Calculated properties

With r²SCAN+rVV10, we obtain for a Ga₂TeS₂(111) slab (space group Cc, No. 9) an E_surf of 0.54 J/m².
Calculations on cadmium thiogallate (CdGa₂S₄) with an optimally tuned hybrid (PBE-based, with a spin-orbit correction) yield an excess of the minimum direct energy gap over Eg as predicted by the optimally tuned hybrid of 0.00 eV.
Calculations on LiMgFeO3 (space group Imm2) with harmonic phonons in HSE06 (as a correction to r²SCAN's, with PBEsol+U's Born charges) yield a one-dimensional root-mean-square displacement of magnesium at 298 K (HSE06) of 0.066 Å and a mean vibration frequency ⟨ω⟩ of magnesium atoms at the HSE06 level of 349 cm⁻¹.
Calculations on Sc5Mg4 (space group I4/mmm) with r2SCAN yield a ρ_calc of 2.48 g cm⁻³, a decomposition energy ΔEd (compound minus competing phases) of 46 meV/atom, a cohesion energy of 2.99 eV per atom and a density of states at the Fermi level of 0.92 per eV per atom.
With r2SCAN, we obtain for CsCuZrSe₃ (space group Cmcm, No. 63) a ρ_calc of 5.37 g cm⁻³, a decomposition energy ΔEd (compound minus competing phases) of -76 meV/atom and a cohesion energy of 4.32 eV per atom.
Calculations on Zr3Ga2 (space group P4/mbm) with r2SCAN yield a formation energy per atom of -0.62 eV per atom.
With r2SCAN, we obtain for SrZrGeO₅ (space group C2/c, No. 15) a V/N of 14.1 Å3/atom.
With HSEsol, we obtain for InAlO₃ (space group P6₃/mmc, No. 194) a computed minimum direct energy gap of 4.51 eV, a computed band gap including spin-orbit coupling of 4.17 eV, a ρ_calc of 5.94 g cm⁻³ and a decomposition energy ΔEd (compound minus competing phases) of 38 meV/atom.
With r²SCANh, we obtain for Bi₂MgSnO₆ (space group R3, No. 146) a total (electronic + ionic) dielectric constant of 30.2.
With r²SCAN+rVV10, we obtain for defect chalcopyrite zinc gallium selenide a net magnetization of 0.00 μ_B/atom.
With r2SCAN, we obtain for Y₅Ni₂Bi (space group I4/mcm, No. 140) a computed band gap of 0.00 eV.
Calculations on Hf₄GaGe (space group I422, No. 97) with r2SCAN yield a G-modulus of 91 GPa and a Young's modulus E of 223 GPa.
Calculations on Y2HfO5 (space group Cmcm) (temperature: 300, grain: 20, mass of: Y, mass: 27.0) with Boltzmann equation in the hybrid HSE06, with Y's mass set to 27 yield a relative coherence contribution to the lattice thermal conductivity at room temperature (BTE, HSE06, mass of one element modified) of 3.75 %, a four-phonon scattering fraction for heat-carrying phonons at room temperature (BTE, HSE06, one element's mass changed) of 5.4 %, a 50% heat accumulation mean free path Λ50 at room temperature from the Boltzmann transport equation (HSE06, mass substitution on one element) of 70.5 nm, a HSE06 phonon BTE thermal conductivity in the a direction at room temperature with a modified mass for one atomic species of 13.40 W/(m·K), a κL along b at room temperature (BTE, HSE06, one element's mass modified) of 8.22 W/(m·K) and a c-axis κL at room temperature (HSE06, phonon BTE, one element's mass modified) of 12.59 W/(m·K).
Calculations on Ag₂FeSnSe₄ (space group I4̄2m, No. 121) with r2SCAN yield a net magnetization of 0.00 μ_B/atom.
Calculations on Cs₇O₂I₃ (space group Cmmm, No. 65) with r²SCAN+rVV10 yield a ρ_calc of 4.60 g cm⁻³, a decomposition energy ΔEd (compound minus competing phases) of 47 meV/atom and a cohesion energy of 2.79 eV per atom.
With the bands' velocities (r²SCAN, with PBEsol's spin-orbit correction), we obtain for YSn₂ (space group Cmcm, No. 63) (spin-orbit: if heavy) a plasma frequency (r2SCAN, with any SOC correction) of 4.90 eV.
Calculations on Sr₂GdCu₂TaO₈ (space group I4/mcm, No. 140) with r²SCAN+U, with PBEsol+U's ε∞ yield a maximum zone-center phonon frequency with LO-TO splitting of 892 cm⁻¹ and a Δn(0) of 3.02.
With r²SCAN+rVV10 with independent particles and HSE06's gap, at long wavelengths, we obtain for AgGaTe2 (space group I-42d) a zero-frequency birefringence at the independent-particle level of 0.004 and a zero-frequency IPA refractive index n(0) of 3.04. Measurements on AgGaTe2 (I-42d) find a size of the birefringence of 0.038 (at 1300 nm) and a refractive index of 3 (infrared refractive index).
With r²SCAN with spin-orbit coupling, by independent particles and with the shift to HSE06's gap, where absorption reaches 1 per μm, we obtain for KCaSiO₃(OH) (space group P2₁, No. 4) (gap: HSE06, wavelength: 589, thickness: 500) (remark: 0.88 eV above the gap) an optical absorption edge (taken at α = 1 μm⁻¹, SOC included) of 7.00 eV.
With HSE06, we obtain for Li₂BaSnTe₄ (space group I4̄2m, No. 121) a computed band gap of 1.27 eV.
With the Boltzmann equation for a metal (r²SCAN, scaled by Ziman's formula, with PBEsol's spin-orbit correction), we obtain for TaVC (space group P3m1, No. 156) a phonon-limited resistivity at 77 K from the Ziman formula (r2SCAN, including any spin-orbit correction) of 2.80 uOhm cm.
With r2SCAN, we obtain for the (111) surface of Y2GeP (space group C2/m) an E_surf of 0.78 J/m².
Calculations on Mn4Ir7Ge6 (space group Im-3m) with r2SCAN yield a formation energy per atom of -0.36 eV per atom.
Calculations on a La₂Ni₂Te(202̄3) slab (space group P6̄m2, No. 187) (spin polarisation off) with r²SCAN+rVV10 yield an E_surf of 1.00 J/m².
Calculations on TiV2O4 (space group Fd-3m) with Boltzmann equation in the hybrid HSE06 yield a coherence fraction κC/κL at room temperature (HSE06, BTE) of 2.13 % and a mean relative phonon linewidth at room temperature (BTE, HSE06) of 0.94 %.
Calculations on barium tellurate (BaTeO₄) (space group P2₁/c, No. 14) with r2SCAN yield a formation energy per atom of -1.98 eV per atom.
With HSE06, we obtain for MgHg4Te5 (space group I-4m2) a computed minimum direct energy gap of 0.44 eV, a computed band gap including spin-orbit coupling of 0.15 eV, a ρ_calc of 6.95 g cm⁻³ and a decomposition energy ΔEd (compound minus competing phases) of 5 meV/atom.
With r2SCAN, we obtain for the (010) surface of Ag2AsSe3 (space group Imm2) an E_surf of 0.20 J/m².
With r²SCAN+U, we obtain for chromium trifluoride (CrF₃) (space group R3̄c, No. 167) a G-modulus of 46.4 GPa and a Young's modulus E of 101 GPa.
With Meep, on r²SCAN, we obtain for Ag₃Ge (space group I4/mmm, No. 139) a wire-grid polarization extinction ratio (PER) at 193 nm of 11.3 dB and a wire-grid pass-axis transmission (193 nm) of 24 %.
Calculations on GeVO₄ (space group I4₁/amd, No. 141) with HSE06 yield a computed band gap of 2.25 eV.
Calculations on an Au₄In₃Sn(001) slab (space group Pmm2, No. 25) with r²SCAN+rVV10 yield an E_surf of 0.84 J/m².